DFT results

Formula, Symmetry, System, Method, Remark, Result, measured
Co2P, Fm-3m, +0.75% biaxial strain in the (001) plane, DFT-PBEsol, -, average volume per atom 11 Å³/atom, unstrained Co2P (Pnma): volume 10.92 Å³/atom (diffraction)
rhombohedral ScGaO3, R3c, -, RPBE, doubtful: it includes the strain energy of another functional's geometry, formation enthalpy -2.5 eV/atom, -
hexagonal Li2MgPb, P63/mmc, (10-10)-plane biaxial strain: -2.4%, SevenNet-0 (machine-learned potential), -, average volume per atom 22 Å³/atom, unstrained Li2MgPb (Fm-3m): volume 19.49 Å³/atom (diffraction)
rhombohedral InAlO3, R32, "[1-100] axis strained by +3%, remaining dimensions unchanged", SevenNet-0 (machine-learned potential), -, ΔE vs. the undeformed cell 8.685 meV atom⁻¹; uniaxial tensile stress (negative in compression) 8.277 GPa, -
YNbO4, P-4m2, at 8 GPa, DFT-PBEsol, -, calculated Eg 1.6 eV, YNbO4 (C2/c) at ambient pressure: band gap 4.1 eV
K5CsS6, Amm2, -, PET-OMAD-S (machine-learned potential), -, lowest zone-centre optic mode frequency (negative when imaginary) 66.84 cm^-1, -
Bi2Se3, Pnma, at 3 GPa, DFT (LDA), -, electron band mass 0.30 m₀, "Bi2Se3 (R-3m) at ambient pressure: electron mass 0.16 m_e (density-of-states, from transport, extrapolated to band edge)"
HfSiO4, Cmmm, -, DFT-HSE06, -, calculated Eg 3.6 eV, HfSiO4 (amorphous): band gap 6.0 eV
cubic ordered Nb0.5Ta0.5Mo, Fm-3m, in the NbWMo2 lattice, DFT-PBE, -, "near-Fermi-level density of states (DOS, window half-width ≈ 0.2 eV) 0.585 states/eV per atom; mean magnitude of the group velocity on the Fermi surface 8.030 10⁵ m/s", -
ReMoO6, P4mm, -, DFT-PBEsol, -, average volume per atom 14 Å³/atom, -
orthorhombic ZrSi2O6, C222, -, PET-MAD-S 1.6 (machine-learned potential), -, average volume per atom 17 Å³/atom, -
orthorhombic TaNb2C3, Immm, -, DFT-PBE, -, ρ_calc 9.916 g/cm3; mean nearest-neighbour distance 2.233 angstrom; lattice parameter along the a axis 3.166 angstrom; cell parameter along the b axis 4.482 angstrom; cell length c 9.508 angstrom; ⟨d⟩ from the C site to its 6 NNs 2.240 angstrom, -
tetragonal yttrium scandate, I4/mcm, -, DFT-r2SCAN, -, average volume per atom 12 Å³/atom, -
hexagonal tantalum nitride, P63/mmc, -, optB86b-vdW, without LO-TO splitting, highest-frequency Γ mode without LO–TO splitting 666 cm^-1, -
monoclinic GeSi2O6, C2, uniaxial strain ε = -2% along [100], rigid-ion Morse (force field), -, average volume per atom 14 Å³/atom, -
trigonal IrRhNiAl3, P3m1, -, MACE-MPA-0 (machine-learned potential), -, "elastic stiffness coefficient c44 57.62 GPa; Hill-averaged Poisson ratio 0.344; speed of sound (longitudinal, polycrystalline) 5.693 km s⁻¹; polycrystalline transverse sound velocity 2.779 km s⁻¹; ΘD (elastic) 392.5 K", -
CaZrO2I2, P4mm, -, DFT (LDA), doubtful, harmonic mean of the directional hole effective masses 0.662 m₀, -
WSSe, Cm, +1.5% uniaxial strain along [010], GLLB-SC, -, electron band mass 0.53 m₀, -
vanadium(III) chloride, -, "nanosheet, under an in-plane biaxial strain of -1.2%", BLYP, -, "near-Fermi-level density of states (DOS, window half-width ≈ 0.2 eV) 0.885 states/eV per atom; spin polarization near EF 100 %; largest local magnetic moment (spin contribution) 2.045 μ_B; ΔE vs. the undeformed cell 2.041 meV atom⁻¹; avg. in-plane σ2D (tension > 0) -0.464 N/m", -
CuAu-ordered AgInSe2, P-4m2, -, r2SCAN+rVV10, -, lowest zone-centre optic mode frequency (negative when imaginary) 20.55 cm^-1, -
tetragonal MgZn2O3, I-4m2, (100)-plane biaxial strain: +0.5%, DFT-PBE, -, ΔE vs. the undeformed cell 0.424 meV atom⁻¹; average of the two in-plane principal stresses (tension taken as positive) 1.079 GPa, -
dwornikite (H2NiSO5), -, uniaxial strain ε = +2% along [001], DFT-PBE, doubtful, electron band mass 4.52 m₀, -
rhombohedral In2GaAl2N5, R3m, -, PET-OMat-S (machine-learned potential), -, polycrystalline shear modulus in the Voigt-Reuss-Hill approximation 82.87 GPa; polycrystalline Young's modulus (Hill) 210.0 GPa; elastic stiffness coefficient c11 272.2 GPa; elastic stiffness coefficient c12 86.87 GPa; elastic stiffness coefficient c13 74.77 GPa; elastic stiffness coefficient c33 340.3 GPa, -
orthorhombic Ba3ZrSn2O9, Pmm2, in the Ba3ZrTi2O9 lattice, DFT-r2SCAN, doubtful, harmonic mean of the directional hole effective masses 1.200 m₀, -
orthorhombic VNi3Si8, Cmmm, -, PET-OMat-S (machine-learned potential), -, formation enthalpy -0.2 eV/atom, -
Mg3PbF8, Pm-3m, -, BLYP, -, calculated Eg 4.3 eV, -
trigonal InAl2, P-3m1, -, PET-MAD-S 1.6 (machine-learned potential), without LO-TO splitting, highest-frequency Γ mode without LO–TO splitting 298 cm^-1, -
Ge2Zr3O10, R-3m, at 2 GPa, DFT-PBEsol, -, harmonic mean of the directional hole effective masses 1.031 m₀, -
orthorhombic Pb6C5Ge, Pmm2, -, DFT-PBE, -, calculated Eg 0.0 eV, -
cubic K2SnCl6, Fm-3m, +1% uniaxial strain along [111], PBE0@PBE, -, calculated minimum direct band gap 4.545 eV, -
triclinic cadmium pyroborate, P-1, "under biaxial strain of +1.5% in the (010) plane, other dimensions fixed", DFT-PBE, -, electron band mass 0.43 m₀, -
alpha-tungsten carbide, -, "under biaxial strain of -4.5% in the (0001) plane, other dimensions fixed", DFT (LDA), -, calculated Eg 0.0 eV, "unstrained WC (P-6m2): band gap 0 eV (a metal, no gap)"